Calculated properties

With HSEsol, we obtain for thulium nickel borocarbide in I4/mmm a volume of 10 Å³/atom.
With revPBE, we obtain for empressite (AgTe) (remark: it relaxed far from the starting structure) a formation energy of -0.1 eV/atom.
When YN (Fm-3m) is measured, the band gap is 1.5 eV. With r2SCANh, we obtain for rock-salt yttrium nitride in Fm-3m a calculated band gap of 1.1 eV.
In experiments on RbCaF3 (Pm-3m), the volume is 17.56 Å³/atom (diffraction). With AFQMC, we obtain for cubic perovskite rubidium calcium fluoride (at the r2SCAN geometry) (remark: in a supercell of 5 atoms, carried to the infinite crystal by the RPA) a volume of 18 Å³/atom.
When Ni2P (P-62m) is measured, a = 5.864, c = 3.385 Å (Fe2P type, 915 degrees noted beside entry). With PBE+D3, we obtain for Ni2P in P-62m a lattice constant a of 5.813 Å and a lattice constant c of 3.319 Å.
In experiments on CaS (Fm-3m), the cohesive energy is 925 kJ/mol (heats of formation). Calculations on rock-salt calcium sulfide in Fm-3m (at the r2SCAN geometry) with diffusion Monte Carlo yield a cohesive energy of 4.80 eV per atom.
As measured, HgGa2S4 (I-4) has a smallest direct gap of 2.84 eV. Calculations on defect chalcopyrite HgGa2S4 in I-4 (on the r2SCAN structure) with QSGW with the vertex yield a calculated least direct gap of 3.12 eV.
Experimentally, Ga2Se3 (Cc) has a = 6.661, b = 11.652, c = 6.649 Å (X-ray powder diffraction, on the paper's own axes). With r2SCAN, we obtain for beta-gallium(III) selenide in Cc a lattice constant b of 11.823 Å, a lattice constant c of 6.692 Å and a cell angle β of 108.58 degrees.
In experiments on Na3PS4 (P-421c), a = 6.952, c = 7.076 Å (tetragonal). With BLYP, we obtain for tetragonal sodium thiophosphate a lattice constant a of 7.157 Å and a lattice constant c of 7.308 Å.
As measured, AgBr (Fm-3m) has a shear modulus of 8.7 GPa (treated as isotropic solid), a Young's modulus of 25.3 GPa, a Poisson's ratio of 0.401 (isotropic-solid value), a C11 of 56 GPa (NaCl structure) and a C12 of 33 GPa (single crystal, 293 K, ultrasonic). Calculations on rock-salt silver bromide in Fm-3m with LAK yield an isotropic shear modulus of 10.2 GPa, an isotropic Young's modulus of 28.3 GPa, an isotropic Poisson's ratio of 0.388, an elastic constant C11 of 57.4 GPa, an elastic constant C12 of 34.4 GPa and an elastic constant C13 of 34.4 GPa.
Experimentally, Na3Sn2ClF6 (R-3c) has a = 5.741, c = 43.503 Å (296 K, X-ray diffraction). With B3LYP, we obtain for Na3Sn2ClF6 in R-3c a lattice constant a of 5.807 Å and a lattice constant c of 45.765 Å.
With MS2, we obtain for CsYCdSe3 in Cmcm a formation energy of -1.5 eV/atom.
With r2SCANh, we obtain for Eu3In2P4 in Pnnm a formation energy of -1.1 eV/atom.
When HfPt (Pm-3m) is measured, the volume is 16.85 Å³/atom (diffraction). With r2SCAN+D4, we obtain for B33 HfPt in Cmcm a volume of 19 Å³/atom.
As measured, Al (Fm-3m) has a C44 of 28 GPa (fcc, single crystal, 300 K, literature measurements). Calculations on face-centered cubic aluminum with vdW-DF-cx yield an elastic constant C33 of 118 GPa, an elastic constant C44 of 34.4 GPa and an elastic constant C66 of 34.4 GPa.
With r2SCAN+rVV10, corrected for spin-orbit coupling, we obtain for CsYTe3O8 in R-3 a formation energy of -1.9 eV/atom.
As measured, Bi12TiO20 (I23) has an optical gap of 2.9 eV (sillenite, approximate absorption edge). With B3LYP, we obtain for Bi12TiO20 in I23 a calculated band gap of 4.1 eV.
Experimentally, Fe2O3 (R-3c) has an ordered moment of 4.9 μB (hematite, for Fe, bulk). Calculations on hematite (ferric oxide) with optB86b-vdW yield a spin moment of Fe of 3.25 μB.
In the lab, AgIO3 (Pca21) shows a volume of 15.94 Å³/atom (diffraction). With HSE06, we obtain for AgIO3 in Pca21 a volume of 16 Å³/atom.
When Mn3Ir (Pm-3m) is measured, the ordered moment is 2.6 μB (L12 (AuCu3 type), for Mn). With OFR2, we obtain for L12 Mn3Ir in Pm-3m a spin moment of Mn of 2.83 μB.
With r2SCANh, we obtain for brownmillerite-type Sr2Co2O5 in Ima2 a formation energy of -2.2 eV/atom.
With revPBE+D3, we obtain for wurtzite-derived beryllium silicon nitride a formation energy of -1.3 eV/atom.
Experiment gives Gd2CuO4 (I4/mmm) a volume of 12.75 Å³/atom (diffraction). With r2SCAN+rVV10, we obtain for gadolinium cuprate in I4/mmm a volume of 13 Å³/atom.
With r2SCAN, we obtain for AlBr3 in P21/c a lattice constant a of 7.584 Å, a lattice constant b of 7.207 Å and a lattice constant c of 10.445 Å.